formula; symmetry; system; measured; functional; cell volume per atom [A^3/atom]
TiMoSi₆C₈; R3m, #160; at p = 15 GPa; -; PET-OMat-S (machine-learned potential); 10
Ni2In-type MnFeGe; -; ε_[11̄00] = +1%, uniaxial; -; DFT-PBEsol; 12
Co7NiGe4; C2/m; -; -; SevenNet-l3i5 (machine-learned potential); 12
Ag₂MoBr₆; R3̄, #148; -; -; r²SCAN+rVV10; 27
MgCoSn2; Cmcm; -; -; DFT-PBEsol; 19
Ca₄Cu₈PbGeAs₆; I4̄2m, #121; -; -; DFT-PBEsol; 18
Fe₂Rh₂Pd₃; R3m, #160; -; -; DFT-PBEsol; 13
Zr₂Au₄Mg₃; P3̄m1, #164; -; -; DFT-PBEsol; 19
Ta₂Co₃Ir; R3̄m, #166; -; -; DFT-r2SCAN; 14
CsVAs₂Se₇; C2, #5; -; -; MACE-MPA-0 (machine-learned potential); 32
NiCuAl; Imma, #74; at p = 3 GPa; -; rVV10; 13
TiMoAl₆; C2/m, #12; -; -; PET-OMat-S (machine-learned potential); 15
Zr₂Al₃; Fdd2, #43; ε_biax = -2% in the (001) plane; -; rVV10; 18
carbon ditelluride (CTe₂); Pbcn, #60; at p = 1 GPa; -; rVV10; 31
LuCuSn₂; P4/nmm, #129; -; -; DFT-PBEsol; 21
Sc₆AlGaO₂; Fmmm, #69; ε_[010] = -1%, uniaxial; -; MACE-MPA-0 (machine-learned potential); 17
Cs₃ClBr₂; P3̄m1, #164; -; -; DFT (LDA); 42
C3H5NS2; P-1; at 6 GPa; C3H5NS2 (P-1) at ambient pressure: volume 11.34 Å³/atom (120 K, diffraction); HSE06+D3; 9
CaYSe₂; P4/mmm, #123; -; -; SevenNet-l3i5 (machine-learned potential); 25
C14H30Cl2N4O8; P1; at 2 GPa; C14H30Cl2N4O8 (P1) at ambient pressure: volume 8.63 Å³/atom (293 K, diffraction); rVV10; 8
SrTaNO₂; Pmc2₁, #26; ε_[010] = +2%, uniaxial; -; PET-MAD-S 1.6 (machine-learned potential); 13
Ag₃GeF₇; R3m, #160; -; -; DFT-PBEsol; 13
Ba2TiNbO6; P4/mmm; -; -; DFT-PBEsol; 13
La₃Y₃P₂As₄; C2, #5; ε_[010] = -1.5%, uniaxial; -; DFT-PBEsol; 25
SrPb₃V₂O₈; Amm2, #38; -; -; DFT-PBEsol; 13
Ca₄Cu₈GaGeAs₆; I4̄2m, #121; -; -; DFT-PBEsol; 17
Zn3Hg2S4Se; I-4m2; -; -; SevenNet-l3i5+D3(BJ) (machine-learned potential); 23
Rb₅CuBiAs; R3m, #160; -; -; DFT-r2SCAN; 38
silver aluminate (AgAlO₂); P6₃/mmc, #194; ε_biax = +2.4% in the (112̄0) plane; unstrained AgAlO2 (P63/mmc): volume 11.09 Å³/atom (diffraction); DFT-PBEsol; 11
VFeGa; I4mm, #107; -; -; DFT-r2SCAN; 12
MgZn₃Se₄; P4̄m2, #115; -; -; DFT-HSE06; 24
Ru₂RhAl₄; R3̄m, #166; -; -; PET-OMat-S (machine-learned potential); 15